We ran r²SCAN+rVV10 on orthorhombic GeSc2S2Te2 (space group #44) (under uniaxial strain of +1.5% in the [010] direction) and found that its calculated VBM–CBM gap is 0.00 eV.
When tetragonal Ba2In7Sn (space group #115) (at 0.5 gigapascals) is calculated with r²SCAN, the relative change in volume ΔV/V0 is -1.204 %.
When rhombohedral NiCu2Mn2O6 (space group #146) is calculated with r²SCAN, the electron band mass is 1.24 m_e.
When cubic NaBaHfNbO6 (space group #216) is calculated with SevenNet-0 (machine-learned potential), the vL (polycrystal) is 6.616 km/s, the S-wave velocity of the polycrystalline material is 3.580 km/s and the θD from the mean sound velocity is 494.6 K.
We ran r²SCAN+D3(BJ) on CF4 (space group Cmc21) (remark: doubtful) and found that its harmonic mean of the directional hole effective masses is 7.937 m_e.
We ran PBEsol on trigonal Cs2La2TeSe3 (space group #156) and found that its calculated minimum direct band gap is 1.972 eV.
When orthorhombic CsGaTe2 (space group #40) is calculated with PET-MAD-S 1.6 (machine-learned potential), the average volume per atom is 46.8 Å^3/atom. Experiment gives CsGaTe2 (C2/c) a volume of 38.40 Å³/atom (diffraction).
We ran r²SCAN on tetragonal AgCd2InS4 (space group #121) and found that its frequency of the lowest Γ-point optical mode (negative values denote imaginary frequencies) is 41.25 cm^-1.
We ran LDA on monoclinic Ba2SrWO6 (space group #12) and found that its calculated VBM–CBM gap is 2.83 eV.
When monoclinic ordered ZnGa0.5Al0.5 (space group #12) is calculated with r²SCAN, the formation energy is 0.07 eV per atom.
When B1 HfN (under uniaxial strain of +1.2% in the [111] direction) is calculated with WC, the D(E) averaged from about 0.2 eV below to about 0.2 eV above EF is 0.305 states/eV per atom, the average electron speed at the Fermi level is 10.73 10⁵ m/s, the E_strain is 1.619 meV per atom and the uniaxial normal stress (compression negative) is 3.813 GPa.
When trigonal Ir2Cu4Al9 (space group #164) is calculated with SevenNet-0 (machine-learned potential), the c44 is 18.99 GPa, the Poisson's ratio (Voigt–Reuss–Hill average) is 0.420, the vL (polycrystal) is 4.747 km/s, the S-wave velocity of the polycrystalline material is 1.760 km/s and the θD from the mean sound velocity is 239.2 K.
We ran MS-B86bl on BaFeO2H (space group P4/mmm) (spins up-up-down) and found that its net magnetic moment μ is 0.26 μ_B/atom.
We ran r²SCAN on tetragonal Ba2SnPbO6 (space group #123) and found that its average volume per atom is 14.9 Å^3/atom.
We ran r²SCAN+rVV10 on monoclinic HfNbSe2Te2 (space group #12) ((100) in-plane biaxial strain of +0.5%) and found that its average volume per atom is 26.5 Å^3/atom.
When 2H-TaS2 is calculated with HSE06+D3(BJ), the formation energy is -1.28 eV per atom. Experimentally, TaS2 (P63/mmc) has a formation enthalpy of -354 kJ/mol (powder, Kubaschewski's thermochemical tables).
When trigonal Hf4Si2CN (space group #164) is calculated with PBEsol, the c33 is 323.4 GPa, the c44 is 146.1 GPa, the Poisson's ratio (Voigt–Reuss–Hill average) is 0.243, the vL (polycrystal) is 5.459 km/s, the S-wave velocity of the polycrystalline material is 3.179 km/s and the θD from the mean sound velocity is 427.4 K.
When monoclinic CeAs5 (space group #11) (at 3 gigapascals) is calculated with HISS (remark: doubtful), the spin polarization ratio near the Fermi energy is 4.59 %.
We ran PBEsol on K3MnCl5 (space group I4/mcm) and found that its net magnetic moment μ is 0.56 μ_B/atom.
When tetragonal WCo2Cu (space group #139) is calculated with MACE-MPA-0 (machine-learned potential), the c44 is 155.5 GPa, the Poisson's ratio (Voigt–Reuss–Hill average) is 0.316, the vL (polycrystal) is 5.516 km/s, the S-wave velocity of the polycrystalline material is 2.862 km/s and the θD from the mean sound velocity is 416.4 K.
We ran v2-sregTM on cubic Ni2CuSn (space group #225) and found that its D(E) averaged from about 0.2 eV below to about 0.2 eV above EF is 0.536 states/eV per atom and its average electron speed at the Fermi level is 6.267 10⁵ m/s.
When monoclinic Sr2GeS3 (space group #15) (using the Sr2SnS3 cell parameters) is calculated with HSE06, the harmonic mean of the directional hole effective masses is 1.522 m_e.
We ran HSE06 on tetragonal TaVP2O10 (space group #99) and found that its absorption edge at α = 10 μm⁻¹ is 3.673 eV, its reflectivity at 589 nm is 10.43 %, its real part of the complex refractive index at 589 nm is 1.954, its extinction coefficient k at 589 nm is 0.000, its real part of the complex refractive index at 193 nm is 2.002 and its extinction coefficient k at 193 nm is 0.340.
When rhombohedral Ba6Pt5O15 (space group #155) is calculated with PET-OMat-S (machine-learned potential), the frequency of the lowest Γ-point optical mode (negative values denote imaginary frequencies) is -274.1 cm^-1.